Computed values

Compound  Space group  Case  Theory  Remark  Result  experiment
OsAsSe  P2_1/c, monoclinic  -  SCAN0  -  computed E_g^dir 2.813 eV  -
RuGaO4  P2_1/c, monoclinic  -  DFT-r2SCAN  -  unit-cell edge length a 5.479 Å; cell length b 4.534 Å; c 5.483 Å; crystal density 6.237 g cm⁻³; ⟨d_NN⟩ 1.941 Å; β angle of the conventional unit cell 113.4 deg  -
NaSrRhF6  P312, trigonal  +2.4% biaxial strain in the (0001) plane  DFT-r2SCAN  -  strain energy 2.905 meV per atom; avg. in-plane stress (+ = tension) 1.416 GPa  -
VMo2Mn6Si3  C2/m, monoclinic  -  DFT-PBEsol  without LO-TO splitting  maximum zone-center phonon frequency (no LO-TO splitting) 377 cm^-1  -
Na2ZrSeO6  R-3, rhombohedral  -  DFT-PBEsol  -  effective mass of electrons 0.52 mₑ  -
HfMoTa2Si4  Pmmm, orthorhombic  -  DFT (LDA)  -  density of states within about 0.2 eV of the Fermi energy 0.489 states/eV per atom  -
Mg3Al2Se6  R3, rhombohedral  -  DFT-PBEsol  -  effective mass of electrons 0.22 mₑ  -
IrCo6Ni5  Cmmm, orthorhombic  +3% uniaxial strain along [001]  DFT-r2SCAN  -  largest Ir–ligand distance in the first coordination shell 2.610 Å; mean ε_trans -0.917 %  -
MgScTa  I4mm, tetragonal  on the lattice of MgScZr  HSEsol  -  computed bandgap energy 0.00 eV  -
PdNi2InSb  P3m1  +1% biaxial strain in the (0001) plane  BEEF-vdW  -  density of states within about 0.2 eV of the Fermi energy 0.600 states/eV per atom; strain energy 2.372 meV per atom; avg. in-plane stress (+ = tension) 2.259 GPa  -
NSe2  Im-3, cubic  -  PBEsol+D3(BJ)  -  computed bandgap energy 0.00 eV  -
Sr2VPtO6  Fm-3m, cubic  -  PET-OMAD-S (machine-learned potential)  -  mean atomic volume 11.8 A^3/atom  -
ordered In0.25Al0.75As0.5P0.5  P3m1, trigonal  -  DFT-r2SCAN  -  mean atomic volume 22.9 A^3/atom  -
Ti2GeN  R-3m, rhombohedral  -  DFT-PBEsol  -  C13 120.7 GPa; C33 298.4 GPa; C44 41.81 GPa; ν_H 0.359; polycrystalline P-wave velocity 6.407 km s⁻¹; v_t (polycrystal) 3.002 km s⁻¹  -
Ti4CN3  Cmmm, orthorhombic  +1.6% uniaxial strain along [010], other dimensions held  DFT-PBEsol  -  density of states within about 0.2 eV of the Fermi energy 0.368 states/eV per atom; strain energy 4.109 meV per atom; uniaxial stress σ (positive in tension) 8.883 GPa  -
V2SnO6  P-31m, trigonal  spins alternating (0001) planes  PBEsol+SOC  -  density of states within about 0.4 eV of the Fermi energy 0.479 states/eV per atom; maximum local spin moment 0.810 Bohr magnetons; maximum absolute local orbital moment 0.022 Bohr magnetons  -
Mn3Sn  P6_3/mmc, hexagonal  -  DFT (LDA)  -  density of states within about 0.2 eV of the Fermi energy 1.508 states/eV per atom; spin polarization near the Fermi level 57.11 %; maximum local spin moment 1.413 Bohr magnetons  ordered moment = 3 μB (for Mn, by neutron diffraction)
Nb4W2PtCu  R-3m, rhombohedral  -  SevenNet-0 (machine-learned potential)  without LO-TO splitting  maximum zone-center phonon frequency (no LO-TO splitting) 183 cm^-1  -
YNiS3  Pnma, orthorhombic  -3% biaxial strain in the (001) plane  DFT-PBEsol  -  largest Ni–ligand distance in the first coordination shell 2.346 Å; out-of-plane strain normal to (001) 8.320 %  -
SrLa2TiO6  R-3  -  LAK  doubtful  effective mass of electrons 2.11 mₑ  -
ordered Cd0.5Zn0.5Se0.5Te0.5  R3m, rhombohedral  -  PET-MAD-S 1.6 (machine-learned potential)  -  wavenumber of the lowest-lying optical phonon at the Brillouin zone centre (negative if imaginary) 39.29 cm^-1  -
Fr4CuBr3  Cmmm, orthorhombic  -  DFT-PBEsol  -  effective mass of electrons 0.52 mₑ  -
NaCrHfTe4  Cm  spins alternating (001) planes  DFT-PBEsol  -  net magnetic moment μ 0.00 μB/atom  -
BaZnSb2  I4/mmm  -  MACE-MPA-0 (machine-learned potential)  -  mean atomic volume 31.3 A^3/atom  -